Computed values

orthorhombic C1 N2 Nb3 in Amm2, No. 38 by r2SCAN → calculated band-gap energy 0.0 eV
monoclinic Hf2 O8 Si1 Zr1 in P2, No. 3, on the lattice of Hf2ZrTiO8 by PBE → calculated band-gap energy 3.7 eV
Cl4 Ge1 Sn1, 2D form, on the lattice of CdSnCl4 by HSE03 → calculated band-gap energy 3.1 eV
rhombohedral O6 Si1 Sn1 Zn2 in R3, No. 146 by GW (G0W0 from PBEsol) → calculated band-gap energy 4.2 eV
tetragonal Al3 As1 P2 in I-4m2, No. 119 by r2SCAN → calculated band-gap energy 1.8 eV
Ti2PtPdSi2 in Pmn21, +2.4% uniaxial strain along [001], other dimensions held by PBE → calculated band-gap energy 0.0 eV
monoclinic Ga8 S2 Se3 Te3 in Cm, No. 8 by PBE+D3(BJ) → calculated band-gap energy 0.7 eV
monoclinic O7 V2 Zn2 in C2/m, No. 12, on the lattice of Zn2P2O7 by HSE03 → calculated band-gap energy 3.3 eV
GeCSi6 in Cm, -3.6% biaxial strain in the (100) plane by AM05 → calculated band-gap energy 0.0 eV
rhombohedral Li2 Mn1 Nb3 O8 in R3m, No. 160 by PBEsol (remark: doubtful: the gap is so narrow that the bands may be crossed or inverted) → calculated band-gap energy 0.0 eV
tetragonal C1 Cr2 N1 Nb2 in P4mm, No. 99, -1.5% uniaxial strain along [100] by r2SCAN → calculated band-gap energy 0.0 eV
tetragonal Co1 Ni3 in I4/mmm, No. 139, +3% uniaxial strain along [001], other dimensions held by PBEsol → calculated band-gap energy 0.0 eV
trigonal La1 Lu1 O3 in P3m1, No. 156 by HSE03 → calculated band-gap energy 5.4 eV [experimental value: La1 Lu1 O3 (perovskite, Pnma): optical gap = 5.6 eV]
tetragonal C1 O2 Ti2 in I-4m2, No. 119 by LDA+U → calculated band-gap energy 1.0 eV
Sn3GeO8 in Pmmm by mBJ → calculated band-gap energy 2.4 eV
InGaS2, sheet, on the lattice of InGaSe2 by HSEsol → calculated band-gap energy 1.8 eV
rhombohedral Al1 Ga1 O3 in R3m, No. 160, on the lattice of InAlO3 by HSE06 → calculated band-gap energy 3.2 eV [experimental value: Al1 Ga1 O3 (alloy, R-3c): band gap = 6.45 eV (film, XPS energy-loss onset)]
trigonal Mo1 Se4 W1 in P-3m1, No. 164, at 6 GPa by PBEsol → calculated band-gap energy 0.5 eV [experimental value: Mo0.5W0.5Se2 (monolayer, P63/mmc): optical gap = 1.57 eV (monolayer, 300 K, photoluminescence)]
orthorhombic Hg3 Mg2 Se1 Te4 in Imm2, No. 44 by PBE → calculated band-gap energy 0.5 eV
anatase HfO2 in I41/amd, No. 141, at 9 GPa by GW (G0W0 from PBE) → calculated band-gap energy 6.4 eV [experimental value: HfO2 (phase not stated) at ambient pressure: band gap = 5.8 eV (approximate value)]
orthorhombic Ba1 Cl2 in Pnma, No. 62, -0.75% biaxial strain in the (100) plane by HSE06 → calculated band-gap energy 6.2 eV
tetragonal Bi1 H1 S1 in P4/nmm, No. 129 by LDA (VWN) → calculated band-gap energy 0.3 eV
chalcopyrite AgInS2, -3% biaxial strain in the (110) plane, other dimensions held by HSE06@PBE → calculated band-gap energy 1.5 eV [experimental value: unstrained AgInS2 (chalcopyrite, I-42d): band gap = 1.9 eV (298 K, low-temperature form)]
cubic Br6 K2 Se1 in Fm-3m, No. 225, at 2 GPa by HSE06@PBE → calculated band-gap energy 2.2 eV
rhombohedral S3 Sb2 in R-3m, No. 166, +1.2% biaxial strain in the (0001) plane by PBE+D3(BJ) → calculated band-gap energy 0.2 eV [experimental value: unstrained S3 Sb2 (Pnma): band gap = 1.78 eV (direct)]
tetragonal O8 Ti3 Zr1 in P-4m2, No. 115, +0.75% uniaxial strain along [110] by MS2 → calculated band-gap energy 2.5 eV
W2MoGeSi5 in Cm by PBE → calculated band-gap energy 0.0 eV
BeO in F-43m by GW (G0W0 from PBE) → calculated band-gap energy 9.4 eV [experimental value: BeO (adamantine): band gap = 10.5 eV (300 K)]
trigonal Ba1 Ge1 H1 Sc1 in P3m1, No. 156, on the lattice of BaAlGeH by HSE06 → calculated band-gap energy 1.6 eV
HfSnGe2O8 in Cmm2, +2.25% biaxial strain in the (001) plane, other dimensions held by HSE06@PBE → calculated band-gap energy 3.2 eV
rhombohedral Mg1 O2 Zn1 in R-3m, No. 166, -0.75% biaxial strain in the (0001) plane by PBEsol → calculated band-gap energy 2.3 eV [experimental value: Mg1 O2 Zn1 (alloy, P63mc): band gap = 4.5 eV (film)]
monoclinic Cu5 O4 Tl3 in C2, No. 5 by PBE0 → calculated band-gap energy 2.0 eV